Simulation summary

Calculations on HfSiC2 (P3m1) ((0001) plane strained biaxially by +3%) with PBE yield a volume of 13.8 Å³/atom.
With AM05, we obtain for CsCl-type YMg a volume of 26.9 Å³/atom. In experiments on it, the volume is 27.37 Å³/atom (diffraction).
With MACE-MPA-0 (machine-learned potential), we obtain for FeNi (P4mm) a volume of 11.4 Å³/atom. As measured, FeNi (P4/mmm) has a volume of 11.49 Å³/atom (diffraction).
With PET-OMat-S (machine-learned potential), we obtain for PtFeSr (Imma) a volume of 19.5 Å³/atom.
With EAM (force field), we obtain for Pt2Pd (P63/mmc) a volume of 15.4 Å³/atom.
With PBE, we obtain for Ge9Si5 (R3m) ((0001) plane strained biaxially by +0.8%) a volume of 22.9 Å³/atom.
With PBE, we obtain for Ir2MoSi6 (P-3m1) (under an applied pressure of 5 GPa) a volume of 15.3 Å³/atom.
Calculations on HgZn5SeTe5 (P3m1) with PET-MAD-S 1.6 (machine-learned potential) yield a volume of 28.6 Å³/atom.